Calculated properties

- Ge2SnS2Te (space group P3m1): DFT-HSE06 volume per atom 24.6 Å³ per atom
- Cu2ZnSnS2Te2 (space group Fmm2), at 8 GPa: DFT-r2SCAN volume per atom 21.7 Å³ per atom
- cubic Ba2TiNbO6 (space group Fm-3m, #225), P = 4 GPa: DFT-r2SCAN volume per atom 13.0 Å³ per atom
- rhombohedral RbAuF6 (space group R-3, #148): r²SCAN+D3(BJ)-ATM volume per atom 15.5 Å³ per atom
- rhombohedral BaLaNO (space group R3m, #160), under biaxial strain of +1.5% in the (10-10) plane: ωB97X volume per atom 20.7 Å³ per atom
- monoclinic RbTlIn2Cl4 (space group P2/m, #10): DFT-PBEsol volume per atom 32.1 Å³ per atom
- tetragonal Na2LiInI4 (space group I4/mmm, #139): PET-OMat-S (machine-learned potential) volume per atom 35.9 Å³ per atom
- TiNbSnC (space group P-6m2): rMS-RPBEl volume per atom 15.3 Å³ per atom
- orthorhombic GeSi5 (space group Imm2, #44), -0.75% uniaxial strain parallel to [010]: Tersoff (force field) volume per atom 20.4 Å³ per atom
- orthorhombic Ba3SrHf4O12 (space group Amm2, #38), under biaxial strain of +3.6% in the (001) plane: DFT-PBEsol volume per atom 14.9 Å³ per atom
- trigonal CsAlBiH (space group P3m1, #156): PET-MAD-S 1.6 (machine-learned potential) volume per atom 30.2 Å³ per atom
- indium monotelluride-I: DFT-HSE06 volume per atom 33.0 Å³ per atom [lab value: InTe (Fm-3m): volume = 29.22 Å³/atom (diffraction)]